Simulation summary

r2SCAN run on ordered Ta0.5Nb0.5O2 (#4) finished: volume = 11.7 Å³/atom
PBE0 run on Sm3WO6Cl3 (P63/m) finished: volume = 14.9 Å³/atom
r2SCAN run on InGeO2 (#166) finished: volume = 14.6 Å³/atom
r2SCAN run on clinopyroxene LiGe2VO6 finished: volume = 11.0 Å³/atom; vs expt.: volume 11.04 Å³/atom (diffraction)
r2SCAN run on CsHoO2 (#194) finished: volume = 18.2 Å³/atom
PBE0 run on ZrSnF6 (#13) finished: volume = 15.1 Å³/atom; vs expt.: volume 13.83 Å³/atom (295 K, diffraction)
r2SCAN+rVV10 run on Pt2InSb (#187) finished: volume = 20.1 Å³/atom
r2SCAN run on Fe2Co4GaSi (#166) finished: volume = 11.2 Å³/atom
rev-vdW-DF2 run on Ga2AlN3 (#36) finished: volume = 11.3 Å³/atom
HSE06 run on Ag2Ga2Se3S (C2) finished: volume = 24.2 Å³/atom
r2SCAN run on Ba4Tm6O13 (#45) finished: volume = 16.7 Å³/atom
r2SCANh run on Sr2Ti6O11N2 (#12) finished: volume = 12.3 Å³/atom